We ran PBEsol+D3(BJ) on argutite (germania) (P = 9 GPa) (remark: without LO-TO splitting) and found that its highest optical phonon frequency at Γ is 898 cm-1. Measurements on GeO2 (rutile-type, P42/mnm) at ambient pressure find a highest zone-centre phonon of 873 cm⁻¹ (300 K, micro-Raman spectroscopy).
We ran DFT-PBEsol on HfO₂ (hafnia) in P4₂/nmc, No. 137 (remark: doubtful) and found that its static ε_r is 61. Experimentally, HfO2 (phase not stated) has a static permittivity of 25 (bulk value).
When Sr₂TiPbO₆ in P4/mmm, No. 123 is calculated with SevenNet-0 (machine-learned potential), the compression modulus is 130 GPa.
When hexagonal gallium(II) sulfide is calculated with DFT-HSE06, the calculated E_g is 2.3 eV. Experiment gives it a band gap of 2.4 eV (approximate).
When Zr2AgCu3 in P3m1 is calculated with SevenNet-0 (machine-learned potential), the volume per atom is 17 Å³/atom.
We ran DFT-r2SCAN on BaSrMn₂O₆ in P-6m2, No. 187 (uniaxially strained by -2.4% along [1-100]) (remark: not the ground state) and found that its cell parameter a is 5.502 Å, its c lattice constant is 4.866 Å, its theoretical density is 5.516 g cm⁻³, its ⟨d_NN⟩ is 2.067 Å, its shortest Mn nearest-neighbour distance is 1.895 Å and its largest Mn–ligand distance in the first coordination shell is 1.902 Å.
When 10H-zinc sulphide in P6₃mc, No. 186 (-0.8% (10-10) biaxial strain) is calculated with DFT-PBEsol, the volume per atom is 19 Å³/atom. Measurements on unstrained ZnS (10-layer polytype, P63mc) find a volume of 19.76 Å³/atom (diffraction).
We ran DFT-PBE on CsGaS₂-mC16 (+1.2% (001) biaxial strain) and found that its cell parameter a is 7.825 Å, its lattice parameter b is 12.54 Å, its c lattice constant is 6.001 Å, its theoretical density is 3.284 g cm⁻³, its ⟨d_NN⟩ is 2.681 Å and its shortest Ga nearest-neighbour distance is 2.325 Å. When CsGaS2 (monoclinic TlGaSe2 type, layered, C2/c) is measured, a = 10.572, b = 10.571, c = 16.085 Å (single crystal, 293 K, single-crystal XRD, on the paper's own axes).
When LaCuSTe in P21/c (-1.5% biaxial strain in the (010) plane) is calculated with PBE+D3, the volume per atom is 23 Å³/atom. Experiment gives unstrained LaCuSTe (P21/c) a volume of 23.46 Å³/atom (153 K, diffraction).
We ran DFT (LDA) on a 2D sheet of In₂TeSe (in-plane ε_xx = ε_yy = +1%) and found that its reciprocal of the direction-averaged inverse hole effective mass is 0.725 m_0, its total energy per atom referenced to zero strain is 1.159 meV/atom and its average in-plane stress σ_2D (+ tensile, − compressive) is 0.327 N/m.
We ran vdW-DF on SbBN2 in Pmma and found that its volume per atom is 15 Å³/atom.
When MnZn₃ in Pm-3m, No. 221 (in the MnNi₃ lattice) is calculated with DFT-PBEsol, the calculated E_g is 0.0 eV.
We ran DFT (LDA) on Y₆NiI₁₀ in P-1, No. 2 (+1.5% strain along [001], no Poisson relaxation) and found that its calculated E_g is 0.3 eV.
When Ge₅Si in Imm2, No. 44 (uniaxially strained by -2% along [100]) is calculated with DFT-PBEsol, the largest Si–ligand distance in the first coordination shell is 2.405 Å and the average lateral strain is 0.407 %.
We ran rev-vdW-DF2 on H₂TeO₄ (metatelluric acid) in P2₁2₁2₁, No. 19 (remark: doubtful) and found that its reciprocal of the direction-averaged inverse hole effective mass is 5.154 m_0.
When SnGe3Te4 in Pm is calculated with DFT (LDA), the formation energy is -0.1 eV per atom.
When InAl₅P₆ in Pmm2, No. 25 is calculated with DFT-r2SCAN, the formation energy is -0.7 eV per atom.
We ran r2SCAN+D3(BJ) on Cu₂ZnSnO₄ in P4mm, No. 99 and found that its formation energy is -0.9 eV per atom.
We ran DFT-PBE on 2H-tungsten diselenide (P = 3 GPa) and found that its calculated E_g is 0.7 eV. When WSe2 (P63/mmc) at ambient pressure is measured, the band gap is 1.2 eV (indirect).
We ran PBE+D3(BJ) on Hf₂ZrTiS₈ in P2/m, No. 10 (-3% (001) biaxial strain) and found that its largest S–ligand distance in the first coordination shell is 2.522 Å and its relative change in the (001) interplanar spacing is 0.996 %.
When ScGa3O6 in Cm (+2.4% biaxial strain in the (001) plane) is calculated with DFT-HSE06, the calculated E_g is 4.4 eV.
When FeTeS in Pmn2₁, No. 31 (sheared by +2.25% between the [001] and [100] axes) is calculated with DFT-PBEsol, the lowest optical phonon frequency at Γ (imaginary shown as negative) is 126.8 cm-1.
When zinc-blende cadmium sulphide in F-43m, No. 216 (uniaxially strained by +1.5% along [001]) is calculated with GW (G0W0@PBE), the calculated E_g is 1.9 eV. In the lab, unstrained CdS (cubic, F-43m) shows a band gap of 2.48 eV.
We ran DFT-PBE on GaBi (gallium bismuthide) in R-3m, No. 166 and found that its formation energy is 0.1 eV per atom.